DFT results

formula	symmetry	case	functional	volume [Å³/atom]	measured
CV2	P-3m1	(11-20) in-plane biaxial strain of -1%	r2SCAN meta-GGA	10.6	unstrained CV2 (Pbcn): volume 10.99 Å³/atom (diffraction)
L12 Pt3Co	-	uniaxial [110] strain of -1.5%	BEEF-vdW	14.8	unstrained Pt3Co (Pm-3m): volume 14.06 Å³/atom (diffraction)
TlLaS2	R-3m	-	MACE-MPA-0 (machine-learned potential)	29.9	-
Ni3Fe4Pt	C2	uniaxial [100] strain of +1.5%	PET-OMat-S (machine-learned potential)	12.0	-